First-principles data

Mn₂CaPAs (P3m1), pressure: 4 GPa / MACE-MPA-0 (machine-learned potential) / volume 17.1 Å^3/atom
W₃Ta₂CN₄ (Amm2) / PET-OMat-S (machine-learned potential) / volume 10.7 Å^3/atom
tausonite (strontium titanium oxide), -4.5% strain applied along the [111] axis / DFT (PBEsol) / volume 11.6 Å^3/atom [experiment: unstrained SrTiO3 (Pm-3m): volume = 11.91 Å³/atom (diffraction)]
Ni₃PdGe₂Si₂ (Pm), -3% strain applied along the [100] axis / DFT (PBE) / volume 13.6 Å^3/atom
SnCdLi₂S₄ (Pmn2₁), -1.5% equibiaxial strain in (010) / SevenNet-0 (machine-learned potential) / volume 23.1 Å^3/atom [experiment: unstrained SnCdLi2S4 (Pmn21): volume = 22.48 Å³/atom (296 K, diffraction)]
Ga₂ScYN₄ (Cm) / DFT (PBE) / volume 11.9 Å^3/atom
InAgRb₂Cl₆ double perovskite, -1% equibiaxial strain in (001) / DFT (PBEsol) / volume 27.0 Å^3/atom
Mn₄Ba₃Ge₁₆ (I4/mmm) / DFT (PBE) / volume 21.1 Å^3/atom
CdCs₂SeSO₆ (R3m) / r2SCAN meta-GGA / volume 18.3 Å^3/atom
rock-salt VC (Fm-3m) / SCAN / volume 8.9 Å^3/atom [experiment: volume = 9.14 Å³/atom (diffraction)]
RuIr (R-3m) / WC / volume 13.8 Å^3/atom
TlW₃O₉ (P6mm), -2.4% equibiaxial strain in (101̄0) / DFT (PBE) / volume 13.8 Å^3/atom
InSc₇N₈ (C2/m), -0.5% equibiaxial strain in (010) / PET-MAD-S 1.6 (machine-learned potential) / volume 11.4 Å^3/atom
hcp Cd (P63/mmc), at 4 GPa / DFT-LDA / volume 19.4 Å^3/atom [experiment: Cd (P63/mmc) at ambient pressure: volume = 21.59 Å³/atom (diffraction)]
Ti₂PdMnO₆ (R3) / PET-OMat-S (machine-learned potential) / volume 11.4 Å^3/atom
nickel monoxide (NiO) (P4/nmm) / DFT-LDA / volume 9.4 Å^3/atom [experiment: NiO (Fm-3m): volume = 9.12 Å³/atom (diffraction)]